First-principles data

r2SCAN+rVV10 run on CoPS3 (C2/m, monoclinic) finished: spin moment per Co atom = 2.44 μ_B; vs experiment: ordered moment = 3.36 μB (monoclinic layered, single crystal, for Co, 4 K, single-crystal neutron diffraction)
BEEF-vdW run on cyanospinel K2HgC4N4 finished: cell parameter a = 13.085 Å; vs experiment: a = 12.786 Å (cubic)
r2SCAN0 run on ferroelectric TaLiO3 (R3c, rhombohedral), at the r²SCAN equilibrium geometry finished: computed Eg (direct) = 6.54 eV; vs experiment: smallest direct gap = 4.9 eV (298 K)
LDA run on Ag8SiS6 (Pna21, orthorhombic) (remark: it relaxed far from the starting structure) finished: cell parameter a = 14.620 Å, unit-cell parameter b = 7.229 Å, unit-cell edge length c = 10.299 Å; vs experiment: a = 15.058, b = 7.436, c = 10.541 Å (298 K, powder XRD, on the paper's own axes)